With optB88-vdW, we obtain for Pt3Pd3Ag3InGa2 (Cmm2) (remark: doubtful: it includes the strain energy of another functional's geometry) an enthalpy of formation of -0.31 eV per atom.
Calculations on CaCuAl (P-62m) with HISS yield a volume per atom of 20.4 Å³ per atom.
With vdW-DF-C09, we obtain for Ca2CdIBr5 (Cm) a volume per atom of 30.1 Å³ per atom.
Calculations on AlB2-type niobium diboride (+1.6% biaxial strain in the (10-10) plane, other dimensions held) with PBEsol+SOC (remark: without LO-TO splitting) yield a highest Γ-point phonon frequency of 795 cm-1.
With PET-MAD-S 1.6+D3(BJ) (machine-learned potential), we obtain for KIrS2 (R-3m) an enthalpy of formation of -0.95 eV per atom.
With PBEsol, we obtain for Ba2SrS3 (P-3m1) a volume per atom of 30.1 Å³ per atom.
Calculations on Zr3ON (R-3) with LDA yield a calculated energy band gap of 0.00 eV.
With HSE06, we obtain for MgHfN2 (R-3m) (at 7.5 GPa) a volume per atom of 10.7 Å³ per atom.
With MACE-MPA-0 (machine-learned potential), we obtain for Ti3N (R-3c) a compression modulus of 140 GPa.
With optB86b-vdW, we obtain for Hf2CoN (Cmcm) a calculated energy band gap of 0.00 eV.
With rVV10, we obtain for CrAlSe3 (Cmc21) a lowest optical-branch frequency at the BZ center (negative for an imaginary mode) of 54.33 cm-1.
With vdW-DF2, we obtain for Hf2TiC3 (I4/mmm) (on the lattice of Ta2TiC3) a density of states within about 0.2 eV of the Fermi energy of 0.133 states/eV per atom.
With r2SCAN, we obtain for MgBi2O6 (P42/mnm) (-0.5% biaxial strain in the (001) plane) (remark: doubtful: the gap is so narrow that the bands may be crossed or inverted) a calculated Eg (direct) of 0.116 eV. In the lab, MgBi2O6 (P42/mnm) shows a band gap of 1.8 eV (approximate, n-type conducting).
With MACE-MPA-0 (machine-learned potential), we obtain for Ba3SiSe2S2O (Cm) an isotropic aggregate VS of 1.910 km s⁻¹ and a Debye temperature from elastic constants of 204.9 K.
Calculations on Si3CN4 (Pm) with PBEsol (remark: doubtful) yield a static dielectric constant κ of 9.2.
Calculations on CsVSe2 (C2/c) with v2-sregTM yield a net magnetization of 0.23 μB per atom.
Calculations on ZnCdS2 (I-42d) with r2SCAN yield a volume per atom of 22.3 Å³ per atom.
Calculations on h-scandium mononitride with PBEsol yield a lowest optical-branch frequency at the BZ center (negative for an imaginary mode) of 244.1 cm-1.
Calculations on Ca3Ag2Ga (P4/mmm) with HSE06 yield a volume per atom of 25.9 Å³ per atom.
Calculations on Al2Si2S3O3 (P1) with r2SCAN (remark: without LO-TO splitting) yield a highest Γ-point phonon frequency of 869 cm-1.
With PBEsol+D3, we obtain for C3BrN (P21/m) (at 1 GPa) a volume per atom of 15.6 Å³ per atom.
Calculations on 2H-tungsten diselenide (at 3 GPa) with r2SCAN+D3(BJ) yield a calculated energy band gap of 0.93 eV. Experimentally, WSe2 (P63/mmc) at ambient pressure has a band gap of 1.35 eV (295 K, optical absorption and photoresponse).
Calculations on W2Cr3Fe (Amm2) (on the lattice of W2Cr3Mo) with MACE-MPA-0 (machine-learned potential) (remark: without LO-TO splitting) yield a highest Γ-point phonon frequency of 249 cm-1.
With HSE06, we obtain for WNb (P42/mmc) a calculated energy band gap of 0.00 eV.